How well do first-principles methods describe PtC10N2H10Cl2 (P-1)?

### Volume
| source | value | notes |
|---|---|---|
| r²SCAN+rVV10 | 10.96 Å³/atom | calculated |
| measured | 11.38 Å³/atom | 100 K, diffraction |